{"compound": "Mg₅ZnO₆", "space_group": "C2/m", "system": "fluorine dopant on an oxygen site (FO) (next to 6 Mg), 1 of 12 replaced", "method": "DFT (PBE)", "unit-cell parameter a [Å]": 15.86, "lattice parameter b [Å]": 3.055, "c lattice constant [Å]": 5.296, "average bond length at the dopant site (6 nearest neighbors) [Å]": 2.257, "relative variation of the volume per atom [%]": 4.207}
{"compound": "In₂CN", "space_group": "R3̄m", "method": "DFT (PBE)", "electronic DOS in a window of about ±0.4 eV centered on the Fermi energy [states/eV per atom]": 0.417}
{"compound": "2H-WSSe", "system": "atomically thin sheet, 2-layer slab", "method": "DFT (PBE)", "effective mass of electrons [m₀]": 0.61}
{"compound": "LaGa₂", "space_group": "P6/mmm", "system": "neutral vacancy on the gallium sublattice (VGa), simulation box of 24 atoms", "method": "DFT (PBEsol)", "average displacement of first-nearest-neighbor atoms away from the defect site [Å]": -0.064, "greatest distance moved by any host atom [Å]": 0.064}
{"compound": "Cu₃Se₂", "space_group": "Cm", "system": "neutral vacancy on the copper sublattice (VCu) (7-fold site), simulation box of 30 atoms", "method": "DFT (PBEsol)", "remark": "doubtful", "electronic DOS in a window of about ±0.4 eV centered on the Fermi energy [states/eV per atom]": 0.601}
{"compound": "alpha-cristobalite SiO2", "space_group": "P41212", "system": "Ga substituting for Si, 1 in 8", "method": "WC", "remark": "doubtful: it includes the strain energy of another functional's geometry", "ΔE_sub [eV]": 5.5}
{"compound": "(100) CoPtGe₂ surface", "space_group": "Pmn2₁", "system": "3.6 Å thick film", "method": "DFT (PBE)", "work function Φ [eV]": 4.7}
{"compound": "RbBa2PCl2", "space_group": "P-6m2", "method": "PET-OMAD-S (machine-learned potential)", "E_form [eV atom⁻¹]": -1.7}
{"compound": "TaWMo₂N₄", "space_group": "P3m1", "system": "boron dopant on a nitrogen site (BN) (next to 3 Mo and 3 W), B doping level: 25%", "method": "DFT (PBE)", "electronic DOS in a window of about ±0.4 eV centered on the Fermi energy [states/eV per atom]": 0.285}
{"compound": "Pd₂AgSn₂", "space_group": "P3m1", "method": "rSCAN", "electronic DOS in a window of about ±0.4 eV centered on the Fermi energy [states/eV per atom]": 0.288}
{"compound": "Cd₃SSe₂", "space_group": "P3̄m1", "system": "gallium dopant on a cadmium site (GaCd) (next to 6 Se), 1 of 12 replaced", "method": "PBE+D3(BJ)", "electronic DOS in a window of about ±0.4 eV centered on the Fermi energy [states/eV per atom]": 0.095}
{"compound": "rock-salt NaBr", "space_group": "Fm-3m", "system": "(110) surface, 4.2 Å film", "method": "DFT (PBEsol)", "electron affinity [eV]": 2.2, "experimental value": "NaBr (Fm-3m): electron affinity 0.4 eV (experimental parameter quoted from the review by Poole et al.)"}
{"compound": "Ge₂BiSbSe₅", "space_group": "Cm", "method": "DFT (PBE)", "remark": "doubtful", "orientationally averaged effective hole mass (harmonic average) [m₀]": 0.334}
{"compound": "NbMoReS6", "space_group": "Cm", "system": "sheet, 3 layers", "method": "PBE0", "calculated Eg^dir [eV]": 2.346}
{"compound": "(001) Hf₃C₂N surface", "space_group": "I4/mmm", "system": "6.9 Å thick film", "method": "DFT (PBEsol)", "work function Φ [eV]": 3.4}
{"compound": "1T-TiS₂", "system": "nitrogen dopant on a sulfur site (NS), +1.5% biaxial strain in the (0001) plane, 1/18 doping", "method": "vdW-DF2", "remark": "doubtful: it includes the strain energy of another functional's geometry", "ΔE_sub [eV]": 0.7}